First-principles data

monoclinic strontium yttrium silver selenide (Sr2YAgSe4) [P2/m], neutral yttrium vacancy defect (Vac_Y), supercell size: 32 atoms
functional: DFT-PBEsol
largest single-site spin moment (m_max): 0.092 μB

triclinic As3Cl4Hg6P [P1]
functional: HSE06+D3
volume: 29.2 A^3/atom

cubic intermetallic TiMnCoSn [F-43m]
functional: DFT-HSE06
volume: 13.5 A^3/atom

Ag2TcBr6 [R-3], sheet, 2 layers
functional: r2SCAN+rVV10
near-Fermi-level density of states (DOS, window half-width ≈ 0.2 eV): 1.115 states/eV per atom

hexagonal calcium arsenide (CaAs) [P-62m], (10-10) face, 18.0 Å thick film
functional: DFT-PBEsol
surface energy: 0.93 J/m^2

Ba2Ag3In4Ga [P-4m2], neutral Ba vacancy, 30-atom cell
functional: DFT-r2SCAN
avg. 1NN radial relaxation around the defect (+ outward, − inward): -0.040 angstrom
largest atomic shift in the host crystal: 0.434 angstrom

NiSiP2 [P-4m2]
functional: r2SCAN+rVV10
near-Fermi-level density of states (DOS, window half-width ≈ 0.4 eV): 0.395 states/eV per atom

trigonal scandium nickel phosphide (ScNi2P2) [P-3m1]
functional: r2SCAN+rVV10
near-Fermi-level density of states (DOS, window half-width ≈ 0.4 eV): 0.683 states/eV per atom

L21 AlCu2Mn, silicon atom occupying an aluminum lattice site (Si_Al), 25% Si doping
functional: DFT (LDA)
remark: doubtful: the k-mesh, or the interpolation on it, may be too coarse
near-Fermi-level density of states (DOS, window half-width ≈ 0.4 eV): 0.428 states/eV per atom
spin polarization near E_F: -25.73 %

rhombohedral intermetallic Pd5Sn [R32], neutral tin vacancy defect (Vac_Sn), in the tin-rich limit, using a cell of 24 atoms
functional: PET-MAD-S 1.6 (machine-learned potential)
energy of formation: 3.51 eV

Cs5AuP2 [R-3m]
functional: DFT-PBEsol
remark: doubtful
ε_s: 18.8

(100)-oriented tetragonal intermetallic EuCuGa3 surface [I4mm], 4.2 Å thick film
functional: DFT-HSE06
remark: not the ground state
work function: 4.06 eV

W2B2C [Imm2]
functional: vdW-DF2
remark: doubtful: it includes the strain energy of another functional's geometry
ΔH_f: 0.46 eV per atom

Ta2MoO6 [P42/mnm], (001) surface, 17.0 Å film
functional: r2SCAN+rVV10
surface energy: 2.67 J/m^2

tetragonal scandium niobium silicide (ScNbSi) [P4/nmm], (100) face, 3.8 Å thick film
functional: r2SCAN+rVV10
remark: doubtful: it includes the strain energy of another functional's geometry
surface energy: 2.05 J/m^2

kagome-staircase Ni3O8V2
functional: SCAN0
theoretical maximum bandgap in the neighbourhood of the Fermi energy: 4.771 eV
theoretical ε(lowest unoccupied) − ε(highest occupied): 4.771 eV
largest single-site spin moment (m_max): 1.751 μB
experimental value: band gap 2.35 eV (Kagome staircase, commensurate antiferromagnetic state, single crystal, 1.6 K, optical absorption), ordered moment 2.28 μB (single crystal, for Ni, 0.1 K, single-crystal neutron diffraction)